* AlAg4 [I4/m]: LDA electronic density of states near the Fermi level (within about 0.2 eV) 0.284 states/eV per atom
* Ba2VO4 [I4/mmm]: GGA-PBEsol net magnetization 0.11 μB per atom
* AlIrTh [P31m]: r²SCAN electronic density of states near the Fermi level (within about 0.4 eV) 0.584 states/eV per atom
* Pd6La2B(0001) surface [P-3m1], film 10.6 angstroms in thickness: HSE12s (remark: doubtful: it includes the strain energy of another functional's geometry) specific surface energy 0.80 J/m2
* GaInP2 [P1]: r²SCAN lattice parameter along the a axis 4.002 angstrom, lattice parameter b 6.939 angstrom, cell length c 6.979 angstrom
* ZnMg5(110) surface [P4/mmm], film 11.2 angstroms in thickness: r²SCAN mean nearest-neighbor separation 2.964 angstrom, vertical distance between the film's topmost and bottommost nuclei 9.077 angstrom, shortest interatomic contact 2.767 angstrom
* Au4CuGa [Cmmm], (010) surface, 21.7 Å film: vdW-DF3-opt2 E_vac − EF 5.14 eV
* CrZn4 [I4/m]: HSE12s electronic density of states near the Fermi level (within about 0.2 eV) 0.242 states/eV per atom, spin polarisation in the vicinity of the Fermi level -17.80 %, maximum local spin moment 4.071 Bohr magnetons
* WMoIrAg [Pmm2], (010) surface, 15.7 Å film: r²SCAN mean nearest-neighbor separation 2.672 angstrom, vertical distance between the film's topmost and bottommost nuclei 13.85 angstrom, shortest interatomic contact 2.549 angstrom
* AgCuAl3 [P-3m1], In substituting for Ag, 1 in 8: BEEF-vdW (remark: doubtful: it includes the strain energy of another functional's geometry) ΔE_sub 1.27 eV
* Ir3Ba2O9 [I23], Sr replacing Ba, 1/4 substitution: GGA-PBEsol electronic density of states near the Fermi level (within about 0.4 eV) 0.553 states/eV per atom
* huanzalaite (WMgO4), In replacing W, 1/4 substitution: r²SCAN cell spin magnetic moment 3 Bohr magnetons, maximum local spin moment 0.796 Bohr magnetons
* Ti3Hf4N7 [R3m]: MACE-MPA-0 (machine-learned potential) heat of formation -1.79 eV per atom
* YRhAu2 [I4/mmm], (100) surface, 4.0 Å film: r²SCAN mean nearest-neighbor separation 2.731 angstrom, vertical distance between the film's topmost and bottommost nuclei 2.439 angstrom, shortest interatomic contact 2.629 angstrom
* Ba3TaNbCrO9 [P3m1]: r²SCAN+rVV10 electronic density of states near the Fermi level (within about 0.4 eV) 0.136 states/eV per atom, spin polarisation in the vicinity of the Fermi level -87.28 %, maximum local spin moment 2.358 Bohr magnetons
* Cu4Pd2Ca2P5 [I4/mmm], neutral Ca vacancy, 26 atoms per supercell, pure elements as reference: GGA-PBEsol ΔEf 3.20 eV
* Pt2YCa [P4/mmm], neutral Ca vacancy, 32 atoms per supercell, pure elements as reference: r²SCAN ΔEf 2.67 eV
* Ir2Ru3Sc6 [Immm]: r²SCAN+SOC mean atomic volume 17.7 Å³ per atom
* AlSc2Ag3O6 [C2/m]: HSE06+BSE reflectance at 589 nm 18.32 %, refractive index n (λ = 589 nm) 2.496
* Ag3BaSb2(110) surface [C2/m], film 13.2 angstroms in thickness: mBEEF computed band gap Eg 0.00 eV
* SnGaY2Ge [P21/m], neutral Y vacancy, 30 atoms per supercell, pure elements as reference: SevenNet-0 (machine-learned potential) ΔEf 2.62 eV
* CuBa(11-20) surface [R-3m], film 6.6 angstroms in thickness: r²SCAN E_vac − EF 2.47 eV; vs expt.: CuBa (P63/mmc): work function 2.5 eV
* ScYLa2 [Cm], neutral La vacancy (site 2 of 2), 36 atoms per supercell, pure elements as reference: LDA (remark: doubtful: it includes the strain energy of another functional's geometry) ΔEf 1.66 eV
* C14 TiZn2 [P63/mmc], (10-10) surface, 8.6 Å film: GGA-PBEsol net magnetization 0.43 μB per atom